Computed values

Task: estimate the DFT (PBE) result for tetragonal K2PdF4 [I4/mmm, tetragonal] (biaxial ε∥ = -2%, (001) plane).
Answer: strain along the (001) plane normal 1.663 %

Task: estimate the DFT (PBEsol) result for delafossite CuInO2 [R-3m] (+1.6% biaxial strain in the (11-20) plane).
Answer: atomic volume 13.9 Å^3/atom
When unstrained CuInO2 (R-3m) is measured, the volume is 13.60 Å³/atom (diffraction).